Simulation summary

| Crystal | Symmetry | System | Method | Remark | Calculated band gap Eg [eV] | expt. |
|---|---|---|---|---|---|---|
| Fe₃Ni | P2/m | [100] axis strained uniaxially by +1% | PBEsol+DMFT | - | 0.00 | - |
| C₈O₄Se₂ | Pnnm | at p = 1 GPa | HSE06+D3 | - | 2.08 | - |
| Nb₂GeSTe | P3m1 | - | HSE06+D3(BJ) | - | 0.00 | - |
| C₃₄H₂₆ | P1̄ | - | HSE06+D3(BJ) | - | 2.32 | - |
| Sb₅GaP₅As | Pmm2 | lattice parameters set to In₅GaP₅As values | HSE06 | - | 0.00 | - |
| Ge2H6O2Se | Cmcm | on the lattice of Ge2H6O2S | PBEsol+D3 | - | 2.56 | - |
| Sr₃NiAs₂O₉ | P3̄m1 | lattice parameters set to Sr₃NiSb₂O₉ values | PBEsol+DMFT | - | 0.83 | - |
| Y9ZnGa2 | Cmmm | - | PBEsol+U | - | 0.00 | - |
| C₇H₇ClO₄ | P1̄ | at p = 0.5 GPa | HSE06+D3(BJ) | - | 3.71 | - |
| manganese(II) selenate | Cmcm | -2.25% isotropic strain within the (001) plane | HSE06 | - | 2.82 | - |
| ordered Cd₀.₁₂₅Zn₀.₈₇₅O | P3m1 | - | HSE06 | - | 1.72 | - |
| HfTiO4 | P-4m2 | - | MS2 | - | 2.84 | HfTiO4 (orthorhombic, Pbcn): optical gap = 3.42 eV (film, as deposited, indirect allowed transition, XPS Hf:Ti 0.48:0.52, optical absorption) |
| Mg2Zn6SeSTe6 | Cm | - | evGW0@r2SCAN | - | 2.59 | - |
| Pt4Ni3PdAu4Ga4 | I4mm | - | HSE06 | - | 0.00 | - |
| MgTiP₂O₈ | C2/m | - | HSE06 | - | 3.68 | - |
| MgPb₅Se₆ | R32 | - | HSE06 | - | 1.38 | - |
| Fe₂Co₂Sn | R3̄m | - | PBEsol+SOC | - | 0.00 | - |
| δ′-dititanium nitride | - | +2.25% biaxial strain parallel to (110), zero out-of-plane strain | LDA | - | 0.00 | - |
| Ti₃MoRu₃Co | P4mm | - | HSEsol | - | 0.00 | - |
| Hg₂GeTe₄ | I4̄ | - | PBEsol | - | 0.00 | band gap = 0.4 eV (polycrystal, Goldsmid-Sharp estimate from the measured Seebeck maximum) |
| C₂N₂O₃ | Pnma | - | MN15-L | - | 3.54 | - |
| TiMn₂Fe₅ | I4/mmm | - | LDA | - | 0.00 | - |
| Ti₂TaCo | Ama2 | lattice parameters set to Ti₂TaIr values | LDA | - | 0.00 | - |
| iron(III) arsenate | C2 | lattice parameters set to FePO₄ values | PBEsol+DMFT | - | 4.63 | - |
| RhMnNi₂Se₈ | C2/m | at p = 4 GPa | r2SCAN+rVV10 | not the ground state | 0.00 | - |
| ZnY₂Pd₃ | P4/mmm | -1% isotropic strain within the (001) plane | LDA | - | 0.00 | - |
| Na₃InCl₆ | R3 | at p = 1 GPa | r2SCAN | - | 4.40 | - |
| PoCl₂ | Fm3̄m | - | r2SCAN | - | 0.00 | - |
| C₇H₅Br₂NO₂ | P1̄ | - | optB88-vdW | - | 2.67 | - |
| Mo₂As₃ | C2/m | - | MS-B86bl | - | 0.00 | - |
| TiMo2Al2 | P4/mbm | - | HSE12 | - | 0.00 | - |
| C₅₆H₆₂Si₂ | P1̄ | - | LDA | - | 1.29 | - |